{"formula": "manganese silver oxide Mn2Ag15O3", "sg": "C2/m", "xc": "r²SCAN", "net magnetic moment μ [Bohr magnetons per atom]": 0.0}
{"formula": "Be3B2O6", "sg": "R3", "xc": "r²SCAN", "ΔEf [eV per atom]": -2.7, "measured": "Be3B2O6 (phase not stated): formation enthalpy = -3105 kJ/mol (298 K)"}
{"formula": "TaSbI2F6", "sg": "P-1", "case": "no spin", "xc": "r²SCAN+rVV10", "crystallographic density Dx [g/cm3]": 4.86, "cohesive energy [eV per atom]": 4.41}
{"formula": "CoPt2Cu", "sg": "I4/mmm", "xc": "r²SCAN", "crystallographic density Dx [g/cm3]": 15.77, "cohesive energy [eV per atom]": 5.14}
{"formula": "Ni3TeO6", "sg": "R3", "xc": "a Pourbaix diagram (r²SCAN+U, with tabulated energies of ions and oxides)", "highest atomic fraction in aqueous or gaseous species (excluding O and H atoms) at pH 14 over the potential range 0.6 to 1.5 V [%]": 100, "Pilling–Bedworth ratio for the O-containing solids formed at the material's least stable point from 0.6 to 1.5 V at pH 14": 0.9, "maximum aqueous decomposition free energy ΔG_pbx between 0.6 and 1.5 V at pH 14 [eV per atom]": 0.09}
{"formula": "Rb3BP2", "sg": "C2/c", "xc": "HSE06", "calculated lowest direct bandgap [eV]": 2.25}
{"formula": "potassium calcium zirconium selenide K2CaZrSe4", "sg": "C2/m", "xc": "r²SCAN+rVV10", "ΔEf [eV per atom]": -1.8}
{"formula": "cubic BaF2", "sg": "Fm-3m", "xc": "r²SCAN", "r2SCAN electronic dielectric constant": 2.28, "measured": "electronic permittivity = 2.17 (fluorite, 298 K)"}
{"formula": "iron cobalt germanide Fe3CoGe4", "sg": "R3", "xc": "r²SCAN", "net magnetic moment μ [Bohr magnetons per atom]": 0.0}
{"formula": "LiPdSn4 intermetallic", "sg": "I4/mcm", "xc": "r²SCAN", "crystallographic density Dx [g/cm3]": 7.40, "cohesive energy [eV per atom]": 3.36, "electronic density of states at the Fermi level N(EF) [per eV per atom]": 0.35}
{"formula": "purple plague (AuAl2)", "sg": "Fm-3m", "case": "compare: elements", "xc": "LDA", "DFT-LDA atomic volume [Å³ per atom]": 17.61, "E_f (LDA) [eV per atom]": -0.500, "measured": "volume = 18.00 Å³/atom (diffraction), formation enthalpy = -30.2 kcal/mol (298 K)"}
{"formula": "cesium gallium oxide CsGaO2", "sg": "Fd-3m", "xc": "HSE06", "calculated E_gap [eV]": 4.8}
{"formula": "ordered Ge0.75Si0.25O2", "sg": "Cmmm", "xc": "HSE06", "calculated E_gap [eV]": 4.4}
{"formula": "Ra2P2PoS5", "sg": "P-1", "xc": "r²SCAN+D4", "crystallographic density Dx [g/cm3]": 5.10}
{"formula": "zinc manganese telluride ZnMnTe2", "sg": "P4/nmm", "xc": "r²SCAN+rVV10", "net magnetic moment μ [Bohr magnetons per atom]": 0.0}
{"formula": "Lu2Ni8Be9 intermetallic", "sg": "R-3m", "xc": "r²SCAN", "crystallographic density Dx [g/cm3]": 7.45, "cohesive energy [eV per atom]": 4.56, "electronic density of states at the Fermi level N(EF) [per eV per atom]": 0.49}